InZr₃ (space group Pm3̄n)
functional: MS-PBEl
formation energy: -0.29 eV per atom

IrMoZrTi (space group F4̄3m)
functional: PET-OMat-S (machine-learned potential)
shear modulus (Hill average): 74.61 GPa
Young's modulus (Hill average): 198.0 GPa
elastic constant C11: 318.6 GPa
elastic constant C12: 126.5 GPa
elastic constant C44: 62.94 GPa
Poisson's ratio (Hill average): 0.327

PdTeO₃ (space group P2₁/m)
functional: LDA
electron effective mass: 0.71 electron masses

BaSnF₆ (barium hexafluorostannate) (space group R3̄m), ε_[112̄0] = +1%, uniaxial
functional: r2SCAN+SOC
calculated band gap: 6.11 eV

IrCa₂H₅ (space group I4mm)
functional: r2SCAN
volume: 11.8 Å³ per atom

γ′-Ni3Al (space group Pm-3m), +1.2% biaxial strain in the (110) plane
functional: PBEsol+DMFT
calculated band gap: 0.00 eV
experiment: unstrained Ni3Al (Cu3Au type, Pm-3m): band gap 0 eV (a metal, no gap)

WMoSi4 (space group P4/nmm)
functional: r2SCAN
phonon-limited resistivity at 300 K: 13.7 μΩ cm

brownmillerite Sr2In2O5 (space group Ima2)
functional: SG4
calculated band gap: 1.00 eV

AgCuHfSe3 (space group Cmcm)
functional: PET-OMAD-S (machine-learned potential)
remark: without LO-TO splitting
highest zone-center phonon: 210 cm⁻¹

hexagonal perovskite barium nickelate, ε_biax = +3% in the (0001) plane
functional: rev-vdW-DF2
energy relative to the unstrained cell: 14.46 meV/atom
mean in-plane stress, positive in tension: 5.531 GPa

Al₂CuCo (space group Fm3̄m)
functional: PBEsol
volume: 12.0 Å³ per atom

Ir₂Cr (space group C2/m)
functional: HISS
volume: 13.9 Å³ per atom

NiCuZnAl (space group F-43m)
functional: PBEsol
formation energy: -0.33 eV per atom

Ge3S4Te2 (space group P3m1)
functional: r2SCAN+rVV10
remark: without LO-TO splitting
highest zone-center phonon: 391 cm⁻¹

rhombohedral BTO (space group R3m)
functional: OFR2
volume: 12.7 Å³ per atom
experiment: volume 12.84 Å³/atom (diffraction)

alpha-tin monoselenide, [010], [100] shear strain component = +2.25%
functional: optB88-vdW
lowest optical phonon at the zone centre (negative if imaginary): 14.28 cm⁻¹